{"formula": "SrN3F", "sg": "P2_1/m", "xc": "r2SCAN+D3(BJ)", "atomic volume [Å³/atom]": 14}
{"formula": "Sn5GeSi3C", "sg": "Cm", "case": "at 1 GPa", "xc": "hybrid DFT (HSE06)", "atomic volume [Å³/atom]": 24}
{"formula": "IrAl3", "sg": "Pm-3n", "xc": "rVV10", "atomic volume [Å³/atom]": 15}
{"formula": "Ba2SrWO6", "sg": "R-3", "xc": "DFT-PBEsol", "atomic volume [Å³/atom]": 16}
{"formula": "CsHF", "sg": "C2/m", "case": "+0.75% uniaxial strain along [100]", "xc": "DFT (LDA)", "remark": "doubtful: it relaxed to a cell whose proportions differ from the given one's by over 8%", "atomic volume [Å³/atom]": 20}
{"formula": "Ge5C", "sg": "P2_1", "case": "+3% uniaxial strain along [010]", "xc": "PET-MAD-S 1.6 (machine-learned potential)", "atomic volume [Å³/atom]": 17}
{"formula": "LiF", "sg": "Fm-3m", "case": "+1.6% biaxial strain in the (110) plane", "xc": "DFT (r2SCAN)", "atomic volume [Å³/atom]": 8, "observed": "unstrained LiF (Fm-3m): volume 8.17 Å³/atom (diffraction)"}
{"formula": "ordered GaAs0.5Sb0.5", "sg": "P3m1", "case": "at 6 GPa", "xc": "r2SCAN+rVV10", "atomic volume [Å³/atom]": 23}
{"formula": "Ba3La", "sg": "Pmm2", "xc": "DFT (r2SCAN)", "atomic volume [Å³/atom]": 55}
{"formula": "Hf2TaAl", "sg": "P4/mmm", "xc": "SCAN", "atomic volume [Å³/atom]": 19}
{"formula": "Ti2V2C3", "sg": "I4/mmm", "xc": "vdW-DF-cx", "atomic volume [Å³/atom]": 11}
{"formula": "BeTe", "sg": "R-3m", "xc": "r2SCAN+D3(BJ)", "atomic volume [Å³/atom]": 23}